{"formula": "NaAgZnSiTe₄", "sg": "I4̄, no. 82", "xc": "DFT-PBEsol", "bulk modulus [GPa]": 37}
{"formula": "NaPbIrH₆", "sg": "F4̄3m, no. 216", "xc": "DFT-PBEsol", "remark": "doubtful", "hole mass (harmonic mean over directions) [m_e]": 2.223}
{"formula": "Sr₂Ni₂OSe₂F₂", "sg": "I4/mmm, no. 139", "case": "at 12 GPa", "xc": "PBEsol+DMFT", "largest lasting moment of a d shell in the paramagnet [μB]": 1.772, "largest instantaneous moment of a d shell [μB]": 1.841}
{"formula": "cadmium germanium diarsenide", "sg": "C2, no. 5", "xc": "DFT-PBEsol", "density of states within about 0.4 eV of the Fermi level [states/eV per atom]": 0.228, "highest zone-centre vibration of the computed cell [cm⁻¹]": 265.5}
{"formula": "Ti₄IrCu", "sg": "P4/mmm, no. 123", "xc": "optB88-vdW", "density of states within about 0.2 eV of the Fermi level [states/eV per atom]": 0.563}
{"formula": "Ca₂FeN₂", "sg": "C2/m, no. 12", "xc": "DFT-PBEsol", "remark": "not the ground state", "mean distance from Fe to its 3 nearest neighbours [Å]": 1.820}
{"formula": "In6Bi3Pt", "sg": "Cm", "xc": "PET-OMat-S (machine-learned potential)", "remark": "doubtful: it relaxed to a cell whose proportions differ from the given one's by over 8%", "bulk modulus [GPa]": 31}
{"formula": "TiHfMoSi₆", "sg": "P2, no. 3", "xc": "DFT-r2SCAN", "volume [Å³ per atom]": 14}
{"formula": "KNaAsH", "sg": "P3m1, no. 156", "case": "using the KNaPH cell parameters", "xc": "r2SCAN+D3(BJ)-ATM", "remark": "without LO-TO splitting", "highest zone-center phonon [cm⁻¹]": 1986}
{"formula": "SrMn2P2", "sg": "Fmmm", "xc": "DFT-HSE06", "calculated band gap [eV]": 0.0}
{"formula": "dilithium oxide", "sg": "Pnma, no. 62", "case": "+0.8% uniaxial strain parallel to [100]", "xc": "DFT-HSE06", "volume [Å³ per atom]": 8, "experiment": "unstrained Li2O (Fm-3m): volume = 8.22 Å³/atom (diffraction)"}
{"formula": "BaAsH", "sg": "P2₁/m, no. 11", "xc": "PET-OMat-S (machine-learned potential)", "shear modulus (Hill average) [GPa]": 14.89, "Young's modulus (Hill average) [GPa]": 38.05, "Poisson's ratio (Hill average)": 0.277, "longitudinal speed of sound in a polycrystal [km/s]": 3.315, "transverse speed of sound in a polycrystal [km/s]": 1.840, "elastic Debye temperature [K]": 203.8}
{"formula": "BaYSb", "sg": "P4/nmm, no. 129", "xc": "DFT-PBEsol", "density [g/cm³]": 5.582, "mean distance to the nearest neighbour [Å]": 3.304, "lattice constant a [Å]": 4.748, "lattice constant c [Å]": 9.184, "mean distance from the Y site to its 8 nearest neighbours [Å]": 3.274}
{"formula": "TiW₂Pt", "sg": "Ama2, no. 40", "xc": "DFT-PBEsol", "elastic Debye temperature [K]": 356.8}
{"formula": "LiNbSe3", "sg": "R3c", "xc": "MS-B86bl", "formation energy [eV per atom]": -0.7}
{"formula": "AgScO2", "sg": "P63/mmc", "xc": "DFT-PBEsol", "volume [Å³ per atom]": 14}
{"formula": "GaAl4P2As3", "sg": "I-4m2", "case": "-1.5% uniaxial strain along [110]", "xc": "DFT-PBEsol", "remark": "without LO-TO splitting", "highest zone-center phonon [cm⁻¹]": 432}
{"formula": "MgCd6O7", "sg": "Imm2", "xc": "DFT-PBEsol", "bulk modulus [GPa]": 106}
{"formula": "CoPdNi2", "sg": "P4/mmm", "xc": "r2SCAN+rVV10", "volume [Å³ per atom]": 12}
{"formula": "BeZnS2", "sg": "Pmc21", "xc": "DFT-PBEsol", "hole mass (harmonic mean over directions) [m_e]": 0.574, "shear modulus (Hill average) [GPa]": 46.33, "Young's modulus (Hill average) [GPa]": 118.0, "Poisson's ratio (Hill average)": 0.274, "longitudinal speed of sound in a polycrystal [km/s]": 6.544}
{"formula": "SnGe₃S₄", "sg": "Pm, no. 6", "case": "+2.4% (001) biaxial strain, out-of-plane dimension fixed", "xc": "rVV10", "remark": "without LO-TO splitting", "highest zone-center phonon [cm⁻¹]": 303}
{"formula": "Sr₂PbSe₃", "sg": "P3̄m1, no. 164", "xc": "DFT-PBEsol", "remark": "without LO-TO splitting", "highest zone-center phonon [cm⁻¹]": 179}
{"formula": "K₂HfTeO₆", "sg": "Fm3̄m, no. 225", "case": "-1.2% uniaxial strain parallel to [001]", "xc": "r2SCAN-L", "energy relative to the unstrained cell [meV/atom]": 2.410, "uniaxial stress, positive in tension [GPa]": -4.581}
{"formula": "monoclinic indium digermanate", "case": "sheared by +2.4% between the [100] and [010] axes", "xc": "DFT-HSE06", "mean distance to the nearest neighbour [Å]": 1.810, "shortest distance from Ge to its first shell of neighbours [Å]": 1.724, "longest distance from Ge to its first shell of neighbours [Å]": 1.754}
{"formula": "GaAlSb₂", "sg": "P2₁/m, no. 11", "xc": "DFT (LDA)", "remark": "without LO-TO splitting", "highest zone-center phonon [cm⁻¹]": 328}
{"formula": "Co₄FeRu₃", "sg": "Im3̄m, no. 229", "xc": "DFT-HSE06", "formation energy [eV per atom]": -0.2}
{"formula": "M'-LuTaO4", "sg": "P2/c", "xc": "LAK", "calculated band gap [eV]": 4.8}
{"formula": "Co₆Zn₃Sn₂Pb", "sg": "Immm, no. 71", "xc": "DFT-PBEsol", "energy of mixing from Co2ZnSn and Co2ZnPb in the Fm-3m structure [meV/atom]": 1.835, "Poisson's ratio (Hill average)": 0.399, "longitudinal speed of sound in a polycrystal [km/s]": 4.551, "transverse speed of sound in a polycrystal [km/s]": 1.870, "elastic Debye temperature [K]": 266.8}
{"formula": "MnAl₃", "sg": "Pm3̄m, no. 221", "case": "at 12 GPa", "xc": "r2SCAN+SOC", "magnetic moment [μB per atom]": 0.5}
{"formula": "LaRhNiZn", "sg": "R3m, no. 160", "xc": "DFT (LDA)", "formation energy [eV per atom]": -0.4}
{"formula": "TiSiC₂", "sg": "P4̄m2, no. 115", "case": "-0.5% uniaxial strain parallel to [110]", "xc": "PET-MAD-S 1.6 (machine-learned potential)", "energy relative to the unstrained cell [meV/atom]": 0.092, "uniaxial stress, positive in tension [GPa]": -0.586}
{"formula": "KAg2Cl3", "sg": "Immm", "xc": "SCAN0", "calculated smallest direct gap [eV]": 4.688}